First-principles data

crystal  space group  case  functional  result  experiment
tetragonal CrRh6Pt  P4/mmm, #123  -  MS-PBEl  net spin moment 0.12 μB/atom  -
RuI3  C2/m  -  optB86b-vdW  net spin moment 0.15 μB/atom  -
tetradymite-type Sb2SeTe2  R-3m, #166  -  DFT (LDA)  mean atomic volume 29.1 Å³ per atom  volume = 30.32 Å³/atom (302 K, diffraction)
monoclinic CaCr2O5  P21/m, #11  lattice fixed to that of SrCr2O5  PBEsol+DMFT  highest long-lived on-site d-electron moment in the paramagnetic (PM) phase 1.920 μ_B; largest instantaneous d-shell magnetic moment 2.301 μ_B  -
Ti6InGaN2  P4/mmm  -  TPSS  reflectance (589 nm) 55.67 %; real part of the complex refractive index at 589 nm 4.164; k at 589 nm 3.302; real part of the complex refractive index at 193 nm 1.305; k at 193 nm 2.502  -
Os2Fe4GaSn  Amm2  +2.4% biaxial strain in the (010) plane  rVV10  net spin moment 1.20 μB/atom  -
orthorhombic Co7AgCuSn3  Imm2, #44  -  BLYP  net spin moment 0.70 μB/atom  -
hexagonal GdLuO3  P63/mmc, #194  lattice fixed to that of GdScO3  hybrid DFT (HSE06)  theoretical Eg 4.72 eV  -